First-principles data

With BLYP, we obtain for thio-LISICON Li4GeS4 a unit-cell parameter a of 14.213 Å, a lattice constant b of 7.903 Å and a lattice parameter c of 6.375 Å. In the lab, it shows a = 14.034, b = 7.755, c = 6.15 Å (diffraction, on the paper's own axes).
Calculations on Ag2MoI4O14 (C2/c, No. 15) with revPBE yield a unit-cell parameter a of 13.638 Å, a lattice constant b of 6.212 Å, a lattice parameter c of 18.117 Å and a lattice angle β of 97.37 deg.
With r2SCAN0, we obtain for chalcopyrite CuInS2 (I-42d, No. 122) a unit-cell parameter a of 5.516 Å and a lattice parameter c of 11.145 Å. Experimentally, it has a = 5.52 Å (298 K).
Calculations on BaZnOS (Cmcm) with revPBE+D3 yield a unit-cell parameter a of 3.926 Å, a lattice constant b of 12.835 Å and a lattice parameter c of 6.080 Å. Measurements on it find a = 3.962, b = 12.854, c = 6.117 Å (240 K, diffraction, on the paper's own axes).
Calculations on Nd3Ga3Ge2O10S3 (P-62c, No. 190) with optB88-vdW yield a unit-cell parameter a of 10.114 Å and a lattice parameter c of 7.382 Å. In experiments on it, a = 10.016, c = 7.337 Å (hexagonal, single crystal).
With DFT (r2SCAN), we obtain for AgBiP2S6 (P-1) (remark: it relaxed far from the starting structure) a unit-cell parameter a of 6.456 Å, a lattice constant b of 7.349 Å, a lattice parameter c of 9.812 Å, an angle between the b and c axes of 93.89 deg, a lattice angle β of 90.29 deg and an interaxial angle gamma of 96.14 deg. In experiments on it, a = 6.383, b = 7.144, c = 9.537 Å (single crystal, 298 K, single-crystal X-ray diffraction, on the paper's own axes).
With PBE+D3, we obtain for Zr2Co (I4/mcm) a unit-cell parameter a of 6.271 Å and a lattice parameter c of 5.396 Å. When it is measured, a = 6.367, c = 5.513 Å (CuAl2 type).
With r2SCAN+D3, we obtain for Ba3V4O13 (C2/c) a unit-cell parameter a of 15.958 Å, a lattice constant b of 8.842 Å, a lattice parameter c of 10.167 Å and a lattice angle β of 112.48 deg. When Ba3V4O13 (C2/c) is measured, a = 16.107, b = 8.949, c = 10.171 Å (powder XRD, on the paper's own axes).
With DFT (r2SCAN), we obtain for LaB4 (P4/mbm, No. 127) a unit-cell parameter a of 7.322 Å and a lattice parameter c of 4.189 Å. As measured, it has a = 7.323, c = 4.181 Å (tetragonal).
Calculations on CsCl-type ScPd with DFT-PBE yield a unit-cell parameter a of 3.314 Å. Measurements on it find a = 3.282 Å (CsCl type).
With BEEF-vdW, we obtain for B2 ZrCo (Pm-3m, No. 221) a unit-cell parameter a of 3.208 Å. As measured, it has a = 3.196 Å (X-ray diffraction).
Calculations on Co2Si (Pnma) with revPBE+D3 yield a unit-cell parameter a of 4.780 Å, a lattice constant b of 3.659 Å and a lattice parameter c of 6.943 Å. Experimentally, Co2Si (Pnma) has a = 4.918, b = 3.738, c = 7.109 Å (diffraction, on the paper's own axes).
With optB88-vdW, we obtain for NbCo3 (P63mc, No. 186) a unit-cell parameter a of 4.698 Å and a lattice parameter c of 15.411 Å.
Calculations on perovskite YTiO3 with hybrid DFT (HSE06) yield a unit-cell parameter a of 5.699 Å, a lattice constant b of 7.591 Å and a lattice parameter c of 5.317 Å. When it is measured, a = 5.672 Å (295 K, X-ray diffraction, on the paper's own axes).
With vdW-DF-cx, we obtain for inverse Heusler Fe2CoSi a unit-cell parameter a of 5.549 Å. When it is measured, a = 5.64 Å (polycrystal, 295 K, powder X-ray diffraction).
With r2SCAN0, we obtain for α-Na2MoO4 a unit-cell parameter a of 9.023 Å. In the lab, Na2MoO4 (Fd-3m) shows a = 9.108 Å (spinel, 298 K).
Calculations on LiClO4 (Pnma) with BEEF-vdW yield a unit-cell parameter a of 8.811 Å, a lattice constant b of 7.037 Å and a lattice parameter c of 4.954 Å. As measured, LiClO4 (Pnma) has a = 8.645, b = 6.851, c = 4.825 Å (173 K, diffraction, on the paper's own axes).
Calculations on thiospinel FeCr2S4 with AM05 yield a unit-cell parameter a of 9.705 Å. In the lab, it shows a = 9.966 Å (daubreeite, spinel type, 298 K, X-ray diffraction).
With r2SCAN+rVV10, we obtain for Rb3Nb2AsSe11 (Cc, No. 9) a unit-cell parameter a of 15.099 Å, a lattice constant b of 13.216 Å, a lattice parameter c of 10.045 Å and a lattice angle β of 99.97 deg.
Calculations on ErCl3 (C2/m, No. 12) with MS2 yield a unit-cell parameter a of 6.818 Å, a lattice constant b of 11.785 Å, a lattice parameter c of 6.732 Å and a lattice angle β of 109.05 deg.
Calculations on TiRh3 (Pm-3m, No. 221) with B3LYP yield a unit-cell parameter a of 3.856 Å. As measured, TiRh3 (Pm-3m) has a = 3.823 Å (73 to 80 at% Rh, annealed 1500 C).
Calculations on cubic RbBH4 (F-43m) with B3LYP yield a unit-cell parameter a of 7.082 Å.
With PBE0, we obtain for Ni2TiAl (Fm-3m) a unit-cell parameter a of 5.843 Å. Experimentally, it has a = 5.85 Å (L2_1 (Heusler)).
Calculations on Cs2SnP2Se6 (P21/c, No. 14) with vdW-DF3-opt2 yield a unit-cell parameter a of 10.117 Å, a lattice constant b of 12.978 Å, a lattice parameter c of 10.847 Å and a lattice angle β of 93.99 deg.